PBEsol run on Cs2SiCl3F3 in Fmm2 finished: V/N = 26 Å³ per atom
PET-OMAD-S (machine-learned potential) run on ordered In0.25Ga0.25Al0.5N in Pm finished: V/N = 12 Å³ per atom
PBE run on θ-Al2O3 in C2/m finished: V/N = 10 Å³ per atom [experiment: volume = 9.37 Å³/atom (diffraction)]
PET-OMAD-S (machine-learned potential) run on TeSe7 in Pm-3m finished: V/N = 23 Å³ per atom